{"compound": "monoclinic InGaO3 (100) surface", "space_group": "C2/m, no. 12", "system": "slab thickness = 12.9 Å", "method": "HSE06@PBE", "remark": "doubtful: differences from other cells or methods may come from unequal k-meshes, smearings or other settings", "computed energy gap [eV]": 3.16, "lab value": "bulk InGaO3 (β-Ga2O3 type, C2/m): band gap = 3.3 eV (approximate)"}
{"compound": "Zr2Ti2NbN5 (010) surface", "space_group": "Immm, no. 71", "system": "slab thickness = 8.8 Å", "method": "GGA-PBEsol", "computed energy gap [eV]": 0.00}
{"compound": "CuPt-ordered GaP0.5As0.5 (11-20) surface", "system": "slab thickness = 5.9 Å", "method": "GLLB-SC", "computed energy gap [eV]": 0.87, "lab value": "bulk GaP0.5As0.5 (alloy, F-43m): band gap = 2.0 eV (300 K)"}
{"compound": "wurtzite GaN", "space_group": "P63mc", "system": "(10-10) surface, 8.3 Å film", "method": "GGA-PBE", "computed energy gap [eV]": 1.73, "lab value": "bulk GaN (2H, P63mc): band gap = 3.39 eV (300 K)"}
{"compound": "Ag3Cd (0001) surface", "space_group": "P6_3/mmc, no. 194", "system": "slab thickness = 4.8 Å", "method": "WC", "computed energy gap [eV]": 0.00}
{"compound": "HfTiSiGe", "space_group": "Pmmm, no. 47", "method": "LDA (VWN)", "computed energy gap [eV]": 0.00}
{"compound": "sphalerite ZnSe (110) surface", "system": "slab thickness = 10.0 Å", "method": "GLLB-SC", "computed energy gap [eV]": 3.17, "lab value": "ZnSe (F-43m): band gap = 2.7 eV (p-type)"}
{"compound": "alpha-Al (110) surface", "system": "slab thickness = 4.3 Å", "method": "GGA-PBEsol", "computed energy gap [eV]": 0.00, "lab value": "bulk Al (Fm-3m): band gap = 0 eV (a metal, no gap)"}
{"compound": "Cs2SnI6", "space_group": "Fm-3m", "system": "(111) surface, 13.9 Å film", "method": "PBE0@PBE", "computed energy gap [eV]": 1.94}
{"compound": "Mg2CdZn3O6", "space_group": "Cm, no. 8", "method": "PBE+D3", "computed energy gap [eV]": 1.22}
{"compound": "GeO", "space_group": "P4/nmm", "system": "sheet, 3 layers", "method": "HSE06@PBE", "computed energy gap [eV]": 1.98}
{"compound": "TaMoSe4", "space_group": "Pmmn", "method": "DFT-LDA", "computed energy gap [eV]": 0.00}
{"compound": "TaNbO5", "space_group": "Cm", "method": "PBE0@PBE", "computed energy gap [eV]": 4.73}
{"compound": "BaTeS2 (100) surface", "space_group": "P-42_1m, no. 113", "system": "slab thickness = 3.6 Å", "method": "GGA-PBEsol", "computed energy gap [eV]": 0.72}
{"compound": "GeSe2", "space_group": "Fdd2, no. 43", "method": "GGA-PBE", "computed energy gap [eV]": 1.44, "lab value": "GeSe2 (amorphous): optical gap = 2.1 eV (298 K)"}
{"compound": "ordered GaP0.2As0.8 (11-20) surface", "space_group": "R3m, no. 160", "system": "slab thickness = 7.9 Å", "method": "revTPSS", "computed energy gap [eV]": 0.99, "lab value": "GaP0.2As0.8 (alloy, F-43m): band gap = 1.67 eV (polycrystal, 1e+17 carriers per cm³, 300 K, direct, electroreflectance)"}
{"compound": "Pb3SnO4", "space_group": "Pm", "method": "DFT-LDA", "computed energy gap [eV]": 1.58}
{"compound": "ordered InP0.6As0.4 (100) surface", "space_group": "I-4m2, no. 119", "system": "slab thickness = 8.4 Å", "method": "GGA-PBE", "computed energy gap [eV]": 1.07, "lab value": "InP0.6As0.4 (alloy, F-43m): band gap = 0.93 eV (film, 4 K, photoluminescence)"}
{"compound": "ordered ZnS0.25Se0.75", "space_group": "R3m, no. 160", "method": "r2SCANh", "computed energy gap [eV]": 2.60}
{"compound": "ZrTa2Si6 (001) surface", "space_group": "C222, no. 21", "system": "slab thickness = 6.7 Å", "method": "GGA-PBE", "computed energy gap [eV]": 0.00}
{"compound": "Mo", "system": "(111)-oriented slab, film thickness ~13 Å", "method": "PW91", "computed energy gap [eV]": 0.00}
{"compound": "rhombohedral GeTe (11-20) surface", "system": "slab thickness = 6.3 Å", "method": "MS2", "computed energy gap [eV]": 0.68, "lab value": "bulk GeTe (distorted rock salt, R3m): band gap = 0.6 eV"}
{"compound": "Ga2AlP3", "space_group": "Imm2, no. 44", "method": "GGA-PBEsol", "computed energy gap [eV]": 1.47}
{"compound": "Pd2Si (10-10) surface", "space_group": "P-62m, no. 189", "system": "slab thickness = 11.3 Å", "method": "GGA-PBE", "computed energy gap [eV]": 0.00, "lab value": "bulk Pd2Si (P-62m): band gap = 0 eV (a metal, no gap)"}
{"compound": "wurtzite BN (11-20) surface", "system": "slab thickness = 12.8 Å", "method": "PBE0@PBE", "computed energy gap [eV]": 6.17, "lab value": "bulk BN (phase not stated): band gap = 6.0 eV (indirect)"}
{"compound": "VSiC2 (11-20) surface", "space_group": "P3m1, no. 156", "system": "slab thickness = 6.3 Å", "method": "DFT-LDA", "computed energy gap [eV]": 0.00}
{"compound": "H2ZnO2", "space_group": "P-3m1", "system": "sheet, 4 layers", "method": "HSE06@PBE", "computed energy gap [eV]": 4.22}
{"compound": "CdHgSeTe (11-20) surface", "space_group": "P3m1, no. 156", "system": "slab thickness = 8.8 Å", "method": "r2SCAN meta-GGA", "computed energy gap [eV]": 1.41}
{"compound": "Hf2S", "space_group": "P63/mmc", "system": "(10-10) surface, 5.9 Å film", "method": "vdW-DF-cx", "computed energy gap [eV]": 0.00}
{"compound": "L10 CuNi", "space_group": "P4/mmm", "system": "(110) surface, 5.2 Å film", "method": "r2SCAN meta-GGA", "computed energy gap [eV]": 0.00}
{"compound": "α-PbF2 (001) surface", "space_group": "Pnma, no. 62", "system": "slab thickness = 7.6 Å", "method": "HSE06@PBE", "computed energy gap [eV]": 5.71, "lab value": "bulk PbF2 (Fm-3m): band gap = 5.84 eV (298 K, reflectance)"}
{"compound": "Si5C3Ge2 (100) surface", "space_group": "C2, no. 5", "system": "slab thickness = 7.6 Å", "method": "RPBE", "remark": "doubtful: the gap is so narrow that the bands may be crossed or inverted", "computed energy gap [eV]": 0.07}